Computed values

Within PBE, neutral interstitial Co in cubic BiCo4Zr4Sb3 (P-43m, cubic) (simulation box of 24 atoms) (remark: doubtful: the moment doesn't fit the electron count, so bands are partly filled on this k-mesh) is found to have a computed widest gap in the density of states around E_F of 0.454 eV and a computed energy separation between the highest filled and lowest empty states of 0.000 eV.
The (0001) surface of CdIn3 (P63/mmc) (13.5 Å film) was studied in PBEsol, where its vacuum work function equals 3.90 eV.
Within PBEsol, monoclinic Ga5AlP6(010) surface (Cm, monoclinic) (17.5 Å thick) is found to have an ionization potential of 5.23 eV.
A neutral As-site vacancy in tetragonal TaSiAs (P4/nmm, tetragonal) ((001)-oriented, in-plane biaxial strain of +1%, supercell size 24 atoms) was studied in PBEsol, where its average outward movement of the atoms coordinating the defect site equals -0.007 Å and its maximum change in position of a host atom equals 0.052 Å.
Within optB88-vdW, a free-standing 2D crystal of trigonal ZrSeTe (P3m1, trigonal) (number of layers: 3) (remark: doubtful) is found to have a vacuum work function of 5.04 eV.
Within PBE, the (11-20) surface of Ga2PSb (R3m) (4.1 Å film) is found to have an ionization potential of 5.19 eV.
Within HSE06@PBE, a (001) slab of tetragonal LiAlO2 (lithium aluminate) (P41212, tetragonal) (4.7 Å thick) is found to have a computed minimum vertical band gap of 5.081 eV.
delafossite CoPdO2(11-20) surface (R-3m, rhombohedral) (8.4 Å thick) was studied in r2SCAN (remark: doubtful: it includes the strain energy of another functional's geometry), where its surface energy equals 1.88 J/m^2.
Within r2SCAN, a free-standing 2D crystal of ordered Al0.5In0.5Te0.5Se0.5 is found to have a ΔH_f of -0.60 eV atom⁻¹.
Within LDA, neutral interstitial B in gray arsenic (32-atom cell, μ_i = μ_i(pure element)) (remark: doubtful: it includes the strain energy of another functional's geometry) is found to have an E_f of 2.50 eV.
Within r2SCAN, orthorhombic ordered AlP0.5As0.5(110) surface (Pmn21, orthorhombic) (6.8 Å thick) is found to have an average nearest-neighbor distance of 2.329 Å, a film thickness t from the outermost nuclear positions of 5.096 Å and a minimum nearest-neighbour distance of 2.254 Å.
Experimentally, GaTe (C2/m) has a band gap of 1.67 eV (nanostructure, 4 layers, room-temperature photoluminescence peak). A sheet of GaTe (R3m) (2 layers) was studied in HSE06@PBE, where its computed energy gap equals 1.36 eV.
Within PBEsol, a neutral Hf antisite on the Fe site in C15 Fe2Hf (Fd-3m, cubic) (simulation box of 24 atoms) is found to have an electronic DOS in a window of about ±0.4 eV centered on the Fermi energy of 0.872 states/eV per atom, a spin polarization near the Fermi level of -6.88 %, a net magnetic moment of the simulation cell (spin only) of 22.02 Bohr magnetons and a max. atomic spin moment m_s of 1.838 Bohr magnetons.
Within PBEsol, a neutral Li interstitial in Si3C2Ge (P21) (24-atom cell, from the pure elements) is found to have an E_f of 1.17 eV.
Within LDA, a Sc substitutional on Y in tetragonal yttrium dicarbide (substitution level 1/8) is found to have an electronic DOS in a window of about ±0.4 eV centered on the Fermi energy of 0.271 states/eV per atom.
CuBiOTe (P4/nmm) was studied in r2SCAN, where its electronic DOS in a window of about ±0.4 eV centered on the Fermi energy equals 0.094 states/eV per atom.
Within SevenNet-l3i5 (machine-learned potential), monoclinic AlCsS2 (C2/c, monoclinic) is found to have an atomic volume of 32.7 Å3/atom.
tetragonal InKTe2 (I4/mcm, tetragonal) was studied in HSE06, where its computed energy gap equals 1.74 eV.
Within SevenNet-l3i5 (machine-learned potential), monoclinic Si2GeN4 (P21/m, monoclinic) is found to have an excess enthalpy over a mechanical mixture of P63/m Si3N4 and P63/m Ge3N4 of 15.51 meV atom⁻¹.
1T-titanium diselenide was studied in rev-vdW-DF2, where its ΔH_f equals -1.15 eV atom⁻¹.
rhombohedral ordered InP0.5As0.5(11-20) surface (R-3m, rhombohedral) (5.9 Å thick) was studied in r2SCAN, where its vacuum work function equals 4.69 eV.
tetragonal Al3CuNiIr(110) surface (P4mm, tetragonal) (8.4 Å thick) was studied in r2SCAN (remark: doubtful: it includes the strain energy of another functional's geometry), where its surface energy equals 1.68 J/m^2.
Within MACE-MPA-0 (machine-learned potential), orthorhombic SnAl2O5 (Cmcm, orthorhombic) is found to have an atomic volume of 11.3 Å3/atom.
Mg (Fm-3m) was studied in r2SCAN+D4, where its electronic DOS in a window of about ±0.2 eV centered on the Fermi energy equals 0.443 states/eV per atom and its Fermi velocity averaged over the Fermi surface equals 11.16 10⁵ m/s.
GaAl (R-3m) was studied in optB86b-vdW, where its electronic DOS in a window of about ±0.2 eV centered on the Fermi energy equals 0.411 states/eV per atom and its Fermi velocity averaged over the Fermi surface equals 13.97 10⁵ m/s.
monoclinic InScYN3 (C2/m, monoclinic) was studied in r2SCAN, where its atomic volume equals 13.0 Å3/atom.
Within r2SCAN, Ni substituting for Si (site 1 of 2) in BaSrSi4 (P-3m1) (1 in 16) is found to have an electronic DOS in a window of about ±0.4 eV centered on the Fermi energy of 0.335 states/eV per atom.
Al10Ga2C3 (C2) was studied in SevenNet-l3i5 (machine-learned potential), where its VRH shear modulus G equals 16.50 GPa, its isotropic Young's modulus in the Voigt–Reuss–Hill (VRH) scheme equals 44.83 GPa, its maximum phonon frequency at Γ (simulation cell) equals 1739 1/cm and its excess enthalpy over a mechanical mixture of R-3m Ga4C and R-3m Al4C equals -39.32 meV atom⁻¹.
rhombohedral AlInHgO4(11-20) surface (R3m, rhombohedral) (5.0 Å thick) was studied in PBEsol+D3(BJ), where its ionization potential equals 6.61 eV.
A Bi substitutional on S (site 4 of 8) in trigonal ordered Cd0.25Zn0.75S (P3m1, trigonal) (with 4.17% bismuth) was studied in PBEsol (remark: doubtful: the moment doesn't fit the electron count, so bands are partly filled on this k-mesh), where its net magnetic moment of the simulation cell (spin only) equals 0.750 Bohr magnetons and its max. atomic spin moment m_s equals 0.207 Bohr magnetons.
Within LDA (VWN), tetragonal Cu2As(001) surface (P4/nmm, tetragonal) (17.8 Å thick) is found to have an electronic DOS in a window of about ±0.2 eV centered on the Fermi energy of 0.415 states/eV per atom.
Within rev-vdW-DF2, orthorhombic ordered InTe0.5S0.5(100) surface (Pmn21, orthorhombic) (4.2 Å thick) is found to have an ionization potential of 5.46 eV.